## CaAu3Sb2 [Immm]
DFT-r2SCAN results
ΔHf: -0.40 eV per atom

## Cd3Tl2Sb3 [C2/m]
r²SCAN+rVV10 results
ΔHf: -0.10 eV per atom

## YSn3 [I4/mmm]
DFT-r2SCAN results
ΔHf: -0.37 eV per atom
lab value: YSn3 (Pm-3m): formation enthalpy -0.5421 eV/atom (calorimetry)

## C4H8CuN4O8 [C2/c]
r²SCAN+rVV10 results
ΔHf: -0.43 eV per atom

## Fe2(O2)F5 [Imma]
r²SCAN+U results
ΔHf: -1.96 eV per atom

## Cu3InO6 [Cmmm]
DFT-r2SCAN results
ΔHf: -0.89 eV per atom

## Pd3B [Pnma]
DFT-r2SCAN results
ΔHf: -0.27 eV per atom

## Hf3VSe8 [R-3m]
r²SCAN+rVV10 results
ΔHf: -1.32 eV per atom

## Ca4Au2N [I4/mmm]
DFT-r2SCAN results
ΔHf: -0.83 eV per atom

## CeAgCl5 [C2/c]
r²SCAN+rVV10 results
ΔHf: -1.79 eV per atom

## Sc5TiRu6 [Immm]
DFT-r2SCAN results
ΔHf: -0.61 eV per atom

## KMnSb [P4/nmm]
r²SCAN+rVV10 results
ΔHf: -0.54 eV per atom

## Cu2SbSe4 [P-42m]
DFT-r2SCAN results
ΔHf: -0.15 eV per atom

## BaCuSb2 [Cmcm]
r²SCAN+rVV10 results
ΔHf: -0.68 eV per atom

## Na2NpCl5 [Cmcm]
r²SCAN+rVV10 results
ΔHf: -2.23 eV per atom

## KLiZnS2 [I-4m2]
DFT-r2SCAN results
ΔHf: -1.32 eV per atom